Crystal, Space group, System, Method, Remark, Result, experiment
LT-GePtTi, -, -, HSE06, -, cell parameter a 5.930 Å; crystallographic density Dx 10.05 g/cc; average nearest-neighbour interatomic distance 2.568 Å; mean bond length at the Pt site for 8-fold coordination 2.568 Å, "a = 5.935 Å (powder, diffraction)"
SSe3W2, No. 25, -, r2SCAN+D3(BJ), -, cell parameter a 3.264 Å; unit cell dimension b 12.95 Å; c-axis lattice parameter 5.650 Å, -
Hf2AsP, R-3m, -, r²SCAN, -, cell parameter a 3.740 Å; c-axis lattice parameter 18.59 Å, -
β-tungsten diphosphide, -, "silver at the tungsten position (Ag(W)), 25% Ag substitution", r²SCAN, -, cell parameter a 3.235 Å; unit cell dimension b 11.38 Å; c-axis lattice parameter 5.105 Å; average nearest-neighbor distance at the 7-coordinate dopant site 2.740 Å; volumetric strain based on volume per atom 5.933 %, -
CsNaSb, I4/mmm, "Bi substituting for Sb, 1 in 10", r²SCAN, -, cell parameter a 5.534 Å; c-axis lattice parameter 16.62 Å; average nearest-neighbor distance at the 5-coordinate dopant site 3.191 Å; volumetric strain based on volume per atom 0.497 %, -
Ruddlesden–Popper O7Sr3V2, -, "bromine at the oxygen position (Br(O)) (site 2 of 3), 1-in-28 replacement", r²SCAN, "doubtful: the cells may be in different spin or electronic states, so their differences needn't come from the stated change", cell parameter a 3.878 Å; c-axis lattice parameter 20.57 Å; volumetric strain based on volume per atom 5.104 %, -
CrV3, No. 123, "titanium at the vanadium position (Ti(V)) (14-fold site), 1-in-24 replacement", r²SCAN, -, cell parameter a 2.934 Å; c-axis lattice parameter 5.956 Å; average nearest-neighbor distance at the 14-coordinate dopant site 2.750 Å; volumetric strain based on volume per atom 0.804 %, -
HfPtS6Sn, No. 156, "germanium at the tin position (Ge(Sn)), 1-in-4 replacement", HSE06+D3, -, cell parameter a 3.572 Å; c-axis lattice parameter 17.32 Å; average nearest-neighbor distance at the 6-coordinate dopant site 2.427 Å; volumetric strain based on volume per atom -1.368 %, -
GeTi3, No. 139, "silicon at the germanium position (Si(Ge)), 1-in-9 replacement", r²SCAN, -, cell parameter a 3.870 Å; c-axis lattice parameter 8.550 Å; average nearest-neighbor distance at the 12-coordinate dopant site 2.811 Å; volumetric strain based on volume per atom -0.340 %, -
O2PbZr2, No. 139, "hafnium at the zirconium position (Hf(Zr)), 25% Hf substitution", r²SCAN, -, cell parameter a 3.685 Å; c-axis lattice parameter 11.96 Å; volumetric strain based on volume per atom -0.449 %, -
MnPd14W, No. 123, -, r²SCAN, -, cell parameter a 5.536 Å; c-axis lattice parameter 7.768 Å, -
F6FeV, No. 148, "manganese at the iron position (Mn(Fe)), 1-in-4 replacement", r²SCAN, -, cell parameter a 5.105 Å; c-axis lattice parameter 13.51 Å; average nearest-neighbor distance at the 6-coordinate dopant site 2.064 Å; volumetric strain based on volume per atom 1.147 %, -